With r2SCAN, we obtain for NaY13Mg4Zr2Re2Rh18 (P4/mmm) a formation energy per atom of -0.61 eV atom⁻¹.
Calculations on cubic perovskite TaKO3 with r2SCAN yield an atomic volume of 12.7 Å3/atom. Experiment gives it a volume of 12.69 Å³/atom (298 K, diffraction).
With r²SCAN+rVV10 with HSE06 band edges, we obtain for the Ag3PSe4 (010)/BaZnOS (011) heterojunction a valence band lineup (film measured from the substrate) of 0.396 eV and a conduction band lineup (film measured from the substrate) of -1.65 eV.
Calculations on a 1T'-MoTe2 (001) contact on AlGaN2 (100) [wurtzite (11-20)], fit 3 with r²SCAN+rVV10 with HSE06 band edges (remark: this method failed a lab check: a barrier's change between two metals on one substrate) yield a ΦBn of 2.43 eV and a ΦBp of 1.96 eV.